Within PET-MAD-S 1.6 (machine-learned potential), Ru2ZnP (P4/mmm) is found to have a second-order elastic constant C$_{44}$ of 96.02 GPa, a Hill-averaged Poisson ratio of 0.279, a polycrystalline longitudinal elastic wave velocity v$_l$ of 5.935 km/s, a speed of sound (shear waves, polycrystal) of 3.285 km/s and a Θ$_D$ (elastic) of 467.9 K.
BaSrAl$_2$Ga$_2$O$_8$ (P-3, no. 147) (+1% (0001) biaxial strain, out-of-plane dimension fixed) was studied in r²SCAN, where its average distance from each atom to its closest neighbor equals 1.917 Å, its shortest center-to-vertex distance in the O coordination polyhedron equals 1.743 Å and its distance from oxygen to the furthest atom in its first coordination sphere equals 1.851 Å.
Within SG4, TaPt (Pmma) (remark: doubtful: the average over energy may be far from the value at the Fermi level itself, and can even change the other way) is found to have a D(E) averaged from about 0.2 eV below to about 0.2 eV above E$_F$ of 0.797 states/eV per atom.
Within rev-vdW-DF2, InNbO4 (P2/c) is found to have a volume of 12.4 Å³/atom. When InNbO4 (P2/c) is measured, the volume is 11.96 Å³/atom (diffraction).
Zr3Sn (Cmcm) (on the lattice of Ti3Sn) was studied in r²SCAN, where its average distance from each atom to its closest neighbor equals 2.809 Å and its mean bond length between the Zr site and its 12 nearest neighbours equals 2.939 Å.
LT-ZrMo$_2$O$_8$ was studied in PBEsol, where its total (electronic + ionic) dielectric constant equals 12.4.
Fr$_4$AgAu$_3$S$_4$ (C2/m, no. 12) was studied in PBEsol, where its directionally averaged hole effective mass (harmonic mean) equals 0.953 m_0, its Hill shear modulus equals 5.11 GPa, its isotropic Young's modulus in the Voigt–Reuss–Hill (VRH) scheme equals 13.30 GPa, its Γ-point frequency of the computational cell's topmost phonon branch equals 338.0 cm^-1, its E$_{mix}$ (ref. FrAgS and FrAuS, both Cmcm) equals -1.171 meV atom⁻¹ and its Hill-averaged Poisson ratio equals 0.301.
Within PBEsol, PdAgO$_2$ (Pmmm, no. 47) (+1% (001) biaxial strain) is found to have a volume of 13.5 Å³/atom.